First-principles data

## HZnOF in Pnma, #62, +4.5% shear, axes [100] and [010]
optPBE-vdW results
E_strain: 1.782 meV atom⁻¹
shear stress τ: 1.263 GPa

## chalcopyrite silver thioaluminate, biaxially strained by -1.2% in the (110) plane
PET-OMat-S (machine-learned potential) results
cell volume per atom: 21.4 Å^3/atom
lab value: unstrained AgAlS2 (I-42d): volume 20.80 Å³/atom (diffraction)